Computed values

## ordered In0.5Ga0.5Sn (space group P4/mmm), Tl_In, 1/8 substitution
DFT (r2SCAN) results
remark: doubtful: the cells may differ in a second way, such as a distortion that only some of them made, so their differences needn't come from the stated change
lattice parameter a: 3.286 Å
cell parameter along the c axis: 9.276 Å
average nearest-neighbor distance at the 14-coordinate dopant site: 3.632 Å
volume change per atom: 0.242 %

## Sr3NiPbO6 (space group R-3c), Se substituting for O, 1 in 24
hybrid DFT (HSE06) results
lattice parameter a: 9.837 Å
cell parameter along the c axis: 11.47 Å
average nearest-neighbor distance at the 2-coordinate dopant site: 2.506 Å
volume change per atom: 3.986 %

## Fe2Co2Pd, (101)-oriented slab, approximately 11 Å thick, indexed in the unit cell of the ordered structure
DFT-PBEsol results
lattice parameter a: 2.783 Å
b lattice parameter: 15.38 Å
mean nearest-neighbour distance: 2.384 Å
separation of the outermost nuclei along the surface normal: 9.909 Å

## Ti3VAl2C2 (space group P-3m1), Ta_Ti (site 3 of 3), 5.56% Ta substitution
DFT (r2SCAN) results
lattice parameter a: 3.009 Å
cell parameter along the c axis: 27.14 Å
average nearest-neighbor distance at the 3-coordinate dopant site: 2.128 Å
volume change per atom: 0.164 %

## CaNi4Si6 (space group I-42m), Zn_Si (8-fold site), 1/18 substitution
DFT (r2SCAN) results
lattice parameter a: 6.084 Å
cell parameter along the c axis: 8.365 Å
average nearest-neighbor distance at the 8-coordinate dopant site: 2.582 Å
volume change per atom: 0.327 %

## Na2Tl3Br5 (space group C2/m)
hybrid DFT (HSE06) results
lattice parameter a: 15.03 Å
b lattice parameter: 4.564 Å
cell parameter along the c axis: 11.43 Å
ρ: 5.195 g/cc
mean nearest-neighbour distance: 3.091 Å
angle β between the conventional lattice vectors a and c: 120.3 °

## Zr4NbPd3 (space group P4/mmm)
DFT (r2SCAN) results
lattice parameter a: 3.443 Å
cell parameter along the c axis: 12.78 Å
ρ: 8.520 g/cc
mean nearest-neighbour distance: 2.893 Å
separation of the closest pair of atoms: 2.863 Å

## Na6Ca3Ge3Se2Br16 (space group P1), two dopants in close proximity
hybrid DFT (HSE06) results
lattice parameter a: 7.270 Å
b lattice parameter: 7.500 Å
cell parameter along the c axis: 19.64 Å
shortest Se–Se distance: 4.029 Å

## HfTi2VO8 (space group Cm)
hybrid DFT (HSE06) results
lattice parameter a: 12.32 Å
b lattice parameter: 3.826 Å
cell parameter along the c axis: 6.566 Å

## BaCu2S2 (space group Pnma)
DFT (r2SCAN) results
lattice parameter a: 9.239 Å
b lattice parameter: 4.027 Å
cell parameter along the c axis: 10.35 Å
ρ: 5.666 g/cc
mean nearest-neighbour distance: 2.502 Å
separation of the closest pair of atoms: 2.341 Å
experiment: a = 9.273, b = 4.053, c = 10.38 Å (diffraction, on the paper's own axes)

## Sc4STe5 (space group P-1), As substituting for Te (site 1 of 3), 1 in 15
DFT (r2SCAN) results
lattice parameter a: 4.015 Å
b lattice parameter: 8.125 Å
cell parameter along the c axis: 9.009 Å
average nearest-neighbor distance at the 4-coordinate dopant site: 2.669 Å
volume change per atom: -1.038 %

## ordered PbS0.625Se0.375 (space group P2/m), Br_Se (site 1 of 2), 1/6 substitution
DFT (r2SCAN) results
lattice parameter a: 7.442 Å
b lattice parameter: 8.572 Å
cell parameter along the c axis: 7.465 Å
average nearest-neighbor distance at the 6-coordinate dopant site: 3.199 Å
volume change per atom: 1.175 %

## Ba2MgBi2 (space group Cmc21), As_Bi (8-fold site), 1/12 substitution
DFT (r2SCAN) results
lattice parameter a: 4.987 Å
b lattice parameter: 18.73 Å
cell parameter along the c axis: 8.544 Å
average nearest-neighbor distance at the 8-coordinate dopant site: 3.368 Å
volume change per atom: -1.759 %

## Mo3Ir (space group Pm-3n), Ga substituting for Mo, 1 in 24
DFT (r2SCAN) results
lattice parameter a: 4.965 Å
average nearest-neighbor distance at the 14-coordinate dopant site: 2.870 Å
volume change per atom: -0.110 %

## ordered TlTe0.5S1.5 (space group Pnma), Pb_Tl, 1/8 substitution
DFT-PBEsol results
lattice parameter a: 7.915 Å
b lattice parameter: 13.17 Å
cell parameter along the c axis: 5.998 Å
average nearest-neighbor distance at the 6-coordinate dopant site: 3.048 Å
volume change per atom: 0.259 %

## Zr4Pt8S12AsSe11 (space group P3m1)
r2SCAN+D3(BJ) results
lattice parameter a: 7.350 Å
cell parameter along the c axis: 16.06 Å

## NbPd14Zn (space group P4/mmm)
DFT (r2SCAN) results
lattice parameter a: 5.550 Å
cell parameter along the c axis: 7.759 Å

## La4SnSe3 (space group I4/mmm), In_Sn, 1/4 substitution
DFT (r2SCAN) results
lattice parameter a: 6.244 Å
cell parameter along the c axis: 12.50 Å
average nearest-neighbor distance at the 6-coordinate dopant site: 3.135 Å
volume change per atom: -0.081 %

## Hf5Te4 (space group I4/m)
DFT (r2SCAN) results
lattice parameter a: 10.72 Å
cell parameter along the c axis: 3.791 Å
ρ: 10.70 g/cc
mean nearest-neighbour distance: 2.925 Å
separation of the closest pair of atoms: 2.904 Å

## Ru5Co7 (space group P3m1)
DFT-PBEsol results
lattice parameter a: 2.599 Å
cell parameter along the c axis: 24.13 Å

## MgSc4In3 (space group Pmma), Ta substituting for Sc (site 2 of 2), 1 in 16
DFT (r2SCAN) results
lattice parameter a: 10.24 Å
b lattice parameter: 6.456 Å
cell parameter along the c axis: 5.332 Å
average nearest-neighbor distance at the 12-coordinate dopant site: 3.107 Å
volume change per atom: -1.305 %

## Ca4ZnSn2 (space group R-3m)
DFT (r2SCAN) results
lattice parameter a: 5.335 Å
cell parameter along the c axis: 26.08 Å

## Ba2CdS3 (space group Pnma)
DFT (r2SCAN) results
lattice parameter a: 8.985 Å
b lattice parameter: 4.367 Å
cell parameter along the c axis: 17.38 Å
experiment: a = 8.915, b = 4.336, c = 17.244 Å (on the paper's own axes)

## YCo2Si2 (space group I4/mmm)
DFT (r2SCAN) results
lattice parameter a: 3.854 Å
cell parameter along the c axis: 9.720 Å
experiment: a = 3.888, c = 9.734 Å (powder, X-ray diffraction)

## LaGa2 (space group P6/mmm)
DFT (r2SCAN) results
lattice parameter a: 4.296 Å
cell parameter along the c axis: 4.489 Å
ρ: 6.442 g/cc
mean nearest-neighbour distance: 2.769 Å
mean nearest-neighbour (NN) distance of lanthanum for a coordination number of 12: 3.345 Å
experiment: a = 4.32, c = 4.416 Å (AlB2 type)

## B5As3Sb2 (space group C2), Sn substituting for Sb, 1 in 6
DFT (r2SCAN) results
lattice parameter a: 11.07 Å
b lattice parameter: 4.969 Å
cell parameter along the c axis: 7.845 Å
average nearest-neighbor distance at the 4-coordinate dopant site: 2.261 Å
volume change per atom: -0.054 %

## TiPd9Te2 (space group P4/mmm)
DFT (r2SCAN) results
lattice parameter a: 3.967 Å
cell parameter along the c axis: 12.38 Å

## Gd2O3 (gadolinium oxide), (11-20)-oriented slab, thickness: approx. 7 Å
DFT-PBEsol results
lattice parameter a: 5.835 Å
b lattice parameter: 6.412 Å
mean nearest-neighbour distance: 2.186 Å
separation of the outermost nuclei along the surface normal: 5.746 Å

## MgZn2Te3 (space group I-4m2)
DFT (r2SCAN) results
lattice parameter a: 4.394 Å
cell parameter along the c axis: 18.81 Å

## ZrSiO4 (zirconium silicate) (space group I41/amd), Mg_Si, 1/6 substitution
DFT (r2SCAN) results
lattice parameter a: 6.639 Å
cell parameter along the c axis: 6.135 Å
average nearest-neighbor distance at the 4-coordinate dopant site: 1.846 Å
volume change per atom: 2.822 %

## ordered Hf0.5Ti0.5F3 (space group Fm-3m), O_F, 4.17% O substitution
DFT-PBEsol results
lattice parameter a: 8.098 Å
average nearest-neighbor distance at the 2-coordinate dopant site: 1.894 Å
volume change per atom: -1.341 %

## In2Ga4As3Sb3 (space group P31m)
DFT (r2SCAN) results
lattice parameter a: 7.387 Å
cell parameter along the c axis: 7.023 Å